First-principles data

According to DFT (r2SCAN), Y₂MnCoC₂ in P4₂/mnm, No. 136 has a largest atom-resolved magnetic moment of 2.82 μB, a net magnetization of 0.00 T, an abs(P(EF)) of 0.0 % and a min(E_non-FM) − EFM of -190 meV per magnetic atom. According to r2SCAN+rVV10, LiPdCl₃ in R3c, No. 161 has a largest atom-resolved magnetic moment of 1.00 μB, a net magnetization of 0.00 T and a min(E_non-FM) − EFM of -177 meV per magnetic atom. According to DFT (PBEsol), Li₂Co₂GeS₅ in C2, No. 5 has a largest atom-resolved magnetic moment of 1.52 μB, a net magnetization of 0.00 T and a min(E_non-FM) − EFM of -118 meV per magnetic atom. According to DFT (r2SCAN), BaCuFeSe3 in Ama2 has a largest atom-resolved magnetic moment of 3.15 μB, a net magnetization of 0.00 T and a min(E_non-FM) − EFM of -282 meV per magnetic atom. According to r2SCAN+U, Fe₇O₉F₃ in R3, No. 146 has a largest atom-resolved magnetic moment of 4.00 μB, a net magnetization of 0.29 T and a min(E_non-FM) − EFM of -231 meV per magnetic atom. At the DFT (r2SCAN) level, Heusler Pd₂MnIn (remark: the magnetic order is undecided) shows a largest atom-resolved magnetic moment of 4.22 μB, a net magnetization of 0.80 T, an abs(P(EF)) of 18 % and a min(E_non-FM) − EFM of 2 meV per magnetic atom. In the lab, it shows an ordered moment of 4.3 μB (powder, for Mn, neutron diffraction). According to DFT (PBE), monoclinic lanthanum nickel manganese oxide has a largest atom-resolved magnetic moment of 2.55 μB, a net magnetization of 0.49 T and a min(E_non-FM) − EFM of 5.1 meV per magnetic atom. When it is measured, the saturation moment per atom is 0.45 μB (cation-ordered double perovskite, powder, 5 K, magnetometry). When La2NiMnO6 (double perovskite) is measured, the ordered moment is 3 μB (ceramic, for Mn, neutron diffraction). At the DFT (PBE) level, Cs₃MnS₄ in P4̄2₁c, No. 114 shows a largest atom-resolved magnetic moment of 1.63 μB, a net magnetization of 0.00 T and a min(E_non-FM) − EFM of -1 meV per magnetic atom. At the DFT (r2SCAN) level, Cu3MoO6 in P1 shows a largest atom-resolved magnetic moment of 0.60 μB, a net magnetization of 0.00 T and a min(E_non-FM) − EFM of -25 meV per magnetic atom. At the DFT (r2SCAN) level, NaMoF₄ in P2₁/c, No. 14 shows a largest atom-resolved magnetic moment of 1.65 μB, a net magnetization of 0.00 T and a min(E_non-FM) − EFM of -17 meV per magnetic atom. According to r2SCAN+U, MnV₄O₅ in Cm, No. 8 has a largest atom-resolved magnetic moment of 4.01 μB, a net magnetization of 0.00 T and an abs(P(EF)) of 0.0 %. According to DFT (r2SCAN), K₂CrAs₂ in Cmcm, No. 63 has a largest atom-resolved magnetic moment of 3.31 μB, a net magnetization of 0.00 T and a min(E_non-FM) − EFM of -173.5 meV per magnetic atom. At the r2SCAN+U level, GdW₂O₇(OH) in Pc, No. 7 (remark: the magnetic order is undecided) shows a largest atom-resolved magnetic moment of 6.86 μB, a net magnetization of 0.53 T and a min(E_non-FM) − EFM of 0.0 meV per magnetic atom. At the DFT (r2SCAN) level, Cr₂SbAsO₆ in R3, No. 146 shows a largest atom-resolved magnetic moment of 2.33 μB, a net magnetization of 0.00 T and a min(E_non-FM) − EFM of -96 meV per magnetic atom. According to DFT (PBEsol), NaMnO2 in Cmc21 has a largest atom-resolved magnetic moment of 3.00 μB, a net magnetization of 0.00 T and a min(E_non-FM) − EFM of -138 meV per magnetic atom. Experimentally, NaMnO2 (C2/m) has an ordered moment of 2.92 μB (for Mn, neutron powder diffraction). According to DFT (r2SCAN), Mn₆Pt₉Zn₂Ga₂ in P4mm, No. 99 has a largest atom-resolved magnetic moment of 4.06 μB, a net magnetization of 0.00 T, an abs(P(EF)) of 0.0 % and a min(E_non-FM) − EFM of -165 meV per magnetic atom. At the DFT (r2SCAN) level, Ba₂PdO₂F₂ in I4/mmm, No. 139 shows a largest atom-resolved magnetic moment of 0.09 μB, a net magnetization of 0.02 T and an abs(P(EF)) of 43 %. At the r2SCAN+rVV10 level, GdBiSe₃ in R3c, No. 161 shows a largest atom-resolved magnetic moment of 6.98 μB, a net magnetization of 0.00 T and a min(E_non-FM) − EFM of -1 meV per magnetic atom. According to DFT (r2SCAN), AgMnO2 in C2/m has a largest atom-resolved magnetic moment of 3.24 μB, a net magnetization of 0.00 T and a min(E_non-FM) − EFM of -53.8 meV per magnetic atom. According to r2SCAN+U, CrP₂O₆ in C2/c, No. 15 has a largest atom-resolved magnetic moment of 3.11 μB, a net magnetization of 0.00 T and a min(E_non-FM) − EFM of -13 meV per magnetic atom. At the DFT (r2SCAN) level, GdBiThO₂ in Cmce, No. 64 shows a largest atom-resolved magnetic moment of 6.88 μB, a net magnetization of 0.00 T and a min(E_non-FM) − EFM of -4.2 meV per magnetic atom. According to DFT (r2SCAN), Li₂AgF₆ in C2/m, No. 12 has a largest atom-resolved magnetic moment of 0.40 μB, a net magnetization of 0.00 T and a min(E_non-FM) − EFM of -10 meV per magnetic atom. According to DFT (r2SCAN), AgCu₃Ge₄O₁₂ in P2/m, No. 10 has a largest atom-resolved magnetic moment of 0.69 μB, a net magnetization of 0.00 T and a min(E_non-FM) − EFM of -56 meV per magnetic atom. According to DFT (r2SCAN), CeMoB₄ in Cmmm, No. 65 (remark: the magnetic order is undecided) has a largest atom-resolved magnetic moment of 0.07 μB, a net magnetization of 0.02 T, an abs(P(EF)) of 18 % and a min(E_non-FM) − EFM of 0.0 meV per magnetic atom.